Rb2NaCeI6 [Fm-3m] by r2SCAN+U -> V/N 47.9 Å³/atom
NaFeS2 [I-42d] by DFT-r2SCAN -> V/N 23.6 Å³/atom; vs expt.: NaFeS2 (I222): volume 22.84 Å³/atom (diffraction)